Calculations on a (001)-oriented surface of Au2 Ti1 in I4/mmm, no. 139 (d_slab = 4.2 Å) with GGA-PBE (remark: doubtful) yield a vacuum work function of 4.6 eV.
With r²SCAN, we obtain for a (11-20)-oriented surface of Li2 Pt1 in P6/mmm, no. 191 (d_slab = 10.4 Å) a vacuum work function of 3.5 eV.
Calculations on a (001)-oriented surface of FeB-type titanium monosilicide in Pnma, no. 62 (d_slab = 10.0 Å) with GGA-PBE yield a vacuum work function of 4.1 eV.
Calculations on a free-standing 2D crystal of Mn1 Ni1 Te2 in R3m, no. 160 (thickness of 4 layers) with rev-vdW-DF2 (remark: doubtful) yield a vacuum work function of 4.5 eV.
With DFT-LDA, we obtain for the (110) surface of TiNbGa2 in Pmmm (9.1 Å film) a vacuum work function of 4.9 eV.
With GGA-PBEsol, we obtain for a (10-10)-oriented surface of Al1 Cu1 in R-3m, no. 166 (d_slab = 6.3 Å) a vacuum work function of 4.4 eV.
Calculations on a (111) film of ScIr3 (about 9 Å thick, with La for the outermost Sc) with rev-vdW-DF2 yield a vacuum work function of 2.7 eV.
Experimentally, NbSe2 (P63/mmc) has a work function of 5.9 eV. With PBE+D3(BJ), we obtain for a free-standing 2D crystal of NbSe2 (niobium(IV) selenide) in P63/mmc, no. 194 (thickness of 2 layers) a vacuum work function of 5.5 eV.
Measurements on SiC (hexagonal (listed as wurtzite), P63mc) find a work function of 4.4 eV. Calculations on the (11-20) surface of SiC in P3m1 (9.3 Å film) with GGA-PBE yield a vacuum work function of 4.8 eV.
With GGA-PBE, we obtain for the (11-20) surface of HfZrSe4 in R-3m (10.0 Å film) a vacuum work function of 4.8 eV.
Experiment gives InP (F-43m) a work function of 4.65 eV ((110) face). Calculations on a (110)-oriented surface of rocksalt indium(III) phosphide (d_slab = 9.7 Å) with GGA-PBEsol yield a vacuum work function of 4.7 eV.
With GGA-PBE, we obtain for a (001)-oriented surface of Al3 Ru2 in I4/mmm, no. 139 (d_slab = 7.1 Å) (remark: doubtful: the k-mesh, or the interpolation on it, may be too coarse) a vacuum work function of 3.4 eV.
Calculations on a (010)-oriented surface of Hf1 N3 Nb1 Ti1 in Imm2, no. 44 (d_slab = 4.4 Å) with GGA-PBEsol yield a vacuum work function of 2.9 eV.
With GGA-PBEsol, we obtain for a (10-10)-oriented surface of C6 Li1 in P6/mmm, no. 191 (d_slab = 7.5 Å) a vacuum work function of 5.5 eV.
With GGA-PBEsol, we obtain for a (110)-oriented surface of Mo2 Ta1 W1 in Fm-3m, no. 225 (d_slab = 6.7 Å) a vacuum work function of 4.8 eV.
Calculations on the (010) surface of CoCuSi2 in Pmn21 (10.4 Å film) with GGA-PBE yield a vacuum work function of 4.7 eV.